Computed values

crystal  space group  case  functional  remark  result  expt.
CsGaF4  P4/mmm  -  r²SCAN+D4  -  mean atomic volume 16.1 A^3/atom  -
Bi2SeSTe  Cm, monoclinic  -  DFT (LDA)  doubtful: it includes the strain energy of another functional's geometry  energy relative to the composition-weighted average of Bi2Se2Te and Bi2S2Te in their R-3m forms 0.001 meV atom⁻¹  -
ZrCoPtZn  F-43m, cubic  using the ZrCoNiZn cell parameters  MACE-MPA-0 (machine-learned potential)  without LO-TO splitting  highest phonon wavenumber at q = 0 (without LO–TO splitting) 251 cm^-1  -
Mg2Si  Fm-3m  -1.2% uniaxial strain along [001]  DFT-r2SCAN  -  minimum optical phonon frequency ω_min at the Γ point (imaginary modes negative) 264.8 cm^-1  -
B19 MoPt  -  -2.4% isotropic strain within the (010) plane  PBEsol+DMFT  -  calculated VBM–CBM gap 0.00 eV  -
cubic InN  -  -1% [110] uniaxial strain  WC  -  mean atomic volume 15.8 A^3/atom  unstrained InN (P63mc): volume = 15.39 Å³/atom (diffraction)
ScRhCuSi2  I-4m2, tetragonal  -  BEEF-vdW  -  mean atomic volume 15.3 A^3/atom  -
TiSn3S6Te2  P3m1, trigonal  -  rVV10  -  E_f -0.55 eV/atom  -
Hf2H4SeS3  Cm, monoclinic  -  GW (G0W0@PBEsol)  -  calculated VBM–CBM gap 2.06 eV  -
Zr2InN MAX phase  -  -  WC  -  calculated VBM–CBM gap 0.00 eV  -
CdRh2Sn  Fm-3m, cubic  -  mBEEF  -  electronic density of states near the Fermi level (within about 0.2 eV) 0.632 states/eV per atom; mean carrier speed at the Fermi energy 3.728 10⁵ m/s  -
Sr3Ti2ZrO9  P-3m1, trigonal  -1.2% isotropic strain within the (0001) plane  PET-OMAD-S+D3(BJ) (machine-learned potential)  -  mean atomic volume 12.1 A^3/atom  -